With DFT (PBEsol), we obtain for PtNiAgAl3 [P4mm] (remark: without LO-TO splitting) a maximum zone-center phonon frequency (no LO-TO splitting) of 363 cm⁻¹.

With PET-OMat-S (machine-learned potential), we obtain for hexagonal Au₅Sr [P6/mmm] (on the lattice of SrPt5) (remark: without LO-TO splitting) a maximum zone-center phonon frequency (no LO-TO splitting) of 223 cm⁻¹.

With r2SCAN meta-GGA, we obtain for AuCu [Pmmn] (remark: without LO-TO splitting) a maximum zone-center phonon frequency (no LO-TO splitting) of 205 cm⁻¹.

Calculations on tetragonal Ca₄MgO₅ [I4/m] with DFT (PBEsol) (remark: without LO-TO splitting) yield a maximum zone-center phonon frequency (no LO-TO splitting) of 445 cm⁻¹.

With DFT (PBEsol), we obtain for tetragonal Co₂FeSb [I4/mmm] (remark: without LO-TO splitting) a maximum zone-center phonon frequency (no LO-TO splitting) of 240 cm⁻¹.

With r2SCAN meta-GGA, we obtain for orthorhombic NiOZr₃ [Cmcm] (+1% biaxial strain in the (001) plane) (remark: without LO-TO splitting) a maximum zone-center phonon frequency (no LO-TO splitting) of 403 cm⁻¹.

Calculations on rhombohedral AlBiLiO₆Sc [R3] (+3% uniaxial strain along [1-100], other dimensions held) with r2SCAN meta-GGA (remark: without LO-TO splitting) yield a maximum zone-center phonon frequency (no LO-TO splitting) of 668 cm⁻¹.

With DFT (PBEsol), we obtain for Mo2IrSi3 [P4/mmm] (+3% biaxial strain in the (110) plane, other dimensions held) (remark: without LO-TO splitting) a maximum zone-center phonon frequency (no LO-TO splitting) of 333 cm⁻¹.

As measured, CaMoO4 (I41/a) has a highest zone-centre phonon of 877 cm⁻¹ (Raman spectroscopy). With DFT (PBEsol), we obtain for CaMoO4 [P4/nbm] (remark: without LO-TO splitting) a maximum zone-center phonon frequency (no LO-TO splitting) of 864 cm⁻¹.

With r2SCAN meta-GGA, we obtain for SrGeSeO6 [P312] (remark: without LO-TO splitting) a maximum zone-center phonon frequency (no LO-TO splitting) of 738 cm⁻¹.

Calculations on hexagonal dinickel germanide [P6₃/mmc] (-0.5% biaxial strain in the (11-20) plane) with HSE06 hybrid DFT (remark: without LO-TO splitting) yield a maximum zone-center phonon frequency (no LO-TO splitting) of 299 cm⁻¹.

Calculations on orthorhombic HfNSc₂ [Immm] (+2.4% biaxial strain in the (001) plane, other dimensions held) with DFT (PBEsol) (remark: without LO-TO splitting) yield a maximum zone-center phonon frequency (no LO-TO splitting) of 491 cm⁻¹.

Calculations on monoclinic cesium dititanate [C2/m] with DFT (PBEsol) (remark: without LO-TO splitting) yield a maximum zone-center phonon frequency (no LO-TO splitting) of 874 cm⁻¹.

With r2SCAN meta-GGA, we obtain for Hf2MoSiC4 [P3m1] (+2.25% uniaxial strain along [1-100]) (remark: without LO-TO splitting) a maximum zone-center phonon frequency (no LO-TO splitting) of 778 cm⁻¹.

With PET-OMat-S (machine-learned potential), we obtain for orthorhombic SiZn₂ [Immm] (remark: without LO-TO splitting) a maximum zone-center phonon frequency (no LO-TO splitting) of 153 cm⁻¹.

Calculations on AgAlTe2 [I-42d] (+1.6% biaxial strain in the (110) plane, other dimensions held) with r2SCAN meta-GGA (remark: without LO-TO splitting) yield a maximum zone-center phonon frequency (no LO-TO splitting) of 303 cm⁻¹.

Calculations on tetragonal AcNaPb₂Se₄ [I4/mmm] with DFT (PBEsol) (remark: without LO-TO splitting) yield a maximum zone-center phonon frequency (no LO-TO splitting) of 151 cm⁻¹.

With GFN1-xTB (tight binding), we obtain for tetragonal B₂NP [P4̄m2] (at 8 GPa) (remark: without LO-TO splitting) a maximum zone-center phonon frequency (no LO-TO splitting) of 936 cm⁻¹.

With r2SCAN meta-GGA, we obtain for PdSe2F [C2221] (+1% uniaxial strain along [100]) (remark: without LO-TO splitting) a maximum zone-center phonon frequency (no LO-TO splitting) of 316 cm⁻¹.

Calculations on cubic In₆Zr [Fm3̄m] with MACE-MPA-0 (machine-learned potential) (remark: without LO-TO splitting) yield a maximum zone-center phonon frequency (no LO-TO splitting) of 172 cm⁻¹.

With PET-OMat-S (machine-learned potential), we obtain for monoclinic LaO₂ [C2/m] (remark: without LO-TO splitting) a maximum zone-center phonon frequency (no LO-TO splitting) of 827 cm⁻¹.

Calculations on trigonal Cl₆GeTlY [P312] (on the lattice of YTlGeBr6) with DFT (PBEsol) (remark: without LO-TO splitting) yield a maximum zone-center phonon frequency (no LO-TO splitting) of 240 cm⁻¹.

With PET-OMat-S (machine-learned potential), we obtain for hexagonal CGaV₂ [P6₃/mmc] (+3.6% uniaxial strain along [11-20]) (remark: without LO-TO splitting) a maximum zone-center phonon frequency (no LO-TO splitting) of 684 cm⁻¹.

Calculations on orthorhombic Na₂PtSe₂ [Cmc2₁] (+1.2% uniaxial strain along [010]) with r2SCAN meta-GGA (remark: without LO-TO splitting) yield a maximum zone-center phonon frequency (no LO-TO splitting) of 228 cm⁻¹.

Calculations on rhombohedral CdPb₃STe₃ [R3m] with DFT (PBEsol) (remark: without LO-TO splitting) yield a maximum zone-center phonon frequency (no LO-TO splitting) of 187 cm⁻¹.

With BLYP, we obtain for cubic Ba₃GeO₅ [P4̄3m] (remark: without LO-TO splitting) a maximum zone-center phonon frequency (no LO-TO splitting) of 677 cm⁻¹.

Calculations on Au4Ni3 [I4/mmm] with r2SCAN meta-GGA (remark: without LO-TO splitting) yield a maximum zone-center phonon frequency (no LO-TO splitting) of 247 cm⁻¹.

With r2SCAN meta-GGA, we obtain for monoclinic BaCdSr₂Te₄ [P2/m] (remark: without LO-TO splitting) a maximum zone-center phonon frequency (no LO-TO splitting) of 150 cm⁻¹.

With MACE-MPA-0 (machine-learned potential), we obtain for tetragonal Cu₂In₂Ni₂TiZr [P4̄m2] (on the lattice of ZrTiPd2Cu2In2) (remark: without LO-TO splitting) a maximum zone-center phonon frequency (no LO-TO splitting) of 177 cm⁻¹.

With HSE06 hybrid DFT, we obtain for hexagonal Al₂GaGeLa₂ [P6̄m2] (+1% biaxial strain in the (0001) plane, other dimensions held) (remark: without LO-TO splitting) a maximum zone-center phonon frequency (no LO-TO splitting) of 339 cm⁻¹.

With SevenNet-0+D3(BJ) (machine-learned potential), we obtain for ZrTeHI [R3m] (remark: without LO-TO splitting) a maximum zone-center phonon frequency (no LO-TO splitting) of 899 cm⁻¹.

Calculations on tetragonal Co₂NbRu [P4/mmm] with BEEF-vdW (remark: without LO-TO splitting) yield a maximum zone-center phonon frequency (no LO-TO splitting) of 231 cm⁻¹.